Simulation summary

* ScLuO3 (C2/m): MACE-MPA-0+D3(BJ) (machine-learned potential) bulk elastic modulus 149 GPa
* TlI (Cmcm): DFT (LDA) bulk elastic modulus 23 GPa; vs lab value: bulk modulus 17.1 GPa
* HfSTe (P6_3mc): PBE+D3(BJ) bulk elastic modulus 35 GPa
* In2Ga2P3Sb (Cmm2): PET-OMAD-S (machine-learned potential) bulk elastic modulus 62 GPa
* Hg4TeSeS2 (Cm): Stillinger-Weber (force field) bulk elastic modulus 56 GPa
* FeCoPtNi (Pmmm): EAM (force field) bulk elastic modulus 186 GPa
* V (Im-3m): rev-vdW-DF2 bulk elastic modulus 191 GPa; vs lab value: bulk modulus 151 GPa (polycrystal, 295 K, ultrasonic interferometry)
* Ba2CoNiSe4 (P4mm): SevenNet-l3i5 (machine-learned potential) bulk elastic modulus 47 GPa
* rock-salt TaC (Fm-3m): DFT-PBEsol bulk elastic modulus 347 GPa; vs lab value: bulk modulus 330 GPa (298 K, isothermal)
* CoAg2Al5 (P-3m1): PET-OMat-S (machine-learned potential) bulk elastic modulus 90 GPa
* AuCu3In4 (P2/m): PET-OMAD-S (machine-learned potential) bulk elastic modulus 80 GPa
* B2 RuSi: DFT-PBE bulk elastic modulus 254 GPa
* Ti2CrPt (Fm-3m): DFT-PBEsol bulk elastic modulus 206 GPa
* HgTe (F-43m): Stillinger-Weber (force field) bulk elastic modulus 42 GPa; vs lab value: bulk modulus 42.2 GPa (quoted from Landolt-Börnstein)
* Ti3TaAl8 (Imm2): EAM (force field) bulk elastic modulus 63 GPa
* CaMgAsCl (Pmm2): DFT-PBEsol bulk elastic modulus 42 GPa
* wurtzite GaP (P63mc): DFT-PBEsol bulk elastic modulus 87 GPa; vs lab value: GaP (F-43m): bulk modulus 88.7 GPa
* CuAu-I-type MnPt: DFT-PBEsol (remark: not the ground state) bulk elastic modulus 176 GPa
* Au2Ni3Sn2 (Cm): PET-OMat-S (machine-learned potential) bulk elastic modulus 115 GPa
* Hf2GeSiO8 (Cmm2): DFT-PBEsol bulk elastic modulus 229 GPa
* SiC (P3m1): PET-OMAD-S (machine-learned potential) bulk elastic modulus 213 GPa; vs lab value: SiC (phase not stated): bulk modulus 224 GPa
* FeCo3B4 (Pm): PET-OMat-S (machine-learned potential) bulk elastic modulus 286 GPa
* ZrNbSi4 (P2/c): SevenNet-0 (machine-learned potential) bulk elastic modulus 138 GPa
* α-Sn (Fd-3m): DFT-r2SCAN bulk elastic modulus 43 GPa; vs lab value: bulk modulus 43 GPa (diamond cubic (alpha))
* Cu2GaScO4 (P-3m1): MACE-MPA-0 (machine-learned potential) bulk elastic modulus 131 GPa
* Al4TeSe2S (P3m1): PET-MAD-S 1.6+D3(BJ) (machine-learned potential) bulk elastic modulus 31 GPa
* LiBa2ReO6 (Fm-3m), same cell size and shape as LiSr2ReO6: DFT-PBEsol bulk elastic modulus 149 GPa
* In6PN5 (P31m): DFT-PBEsol bulk elastic modulus 119 GPa
* CdSe (Fm-3m): PBE+D3(BJ) bulk elastic modulus 69 GPa; vs lab value: bulk modulus 74 GPa (6-coordinate, high-pressure phase)
* BC8 C: PET-OMat-S (machine-learned potential) bulk elastic modulus 390 GPa; vs lab value: C (diamond, Fd-3m): bulk modulus 443 GPa (polycrystal, CVD diamond)
* Sr2NF (R-3m): DFT-PBE bulk elastic modulus 54 GPa
* infinite-layer CaFeO2 (P4/mmm), same cell size and shape as CaCuO2: WC bulk elastic modulus 116 GPa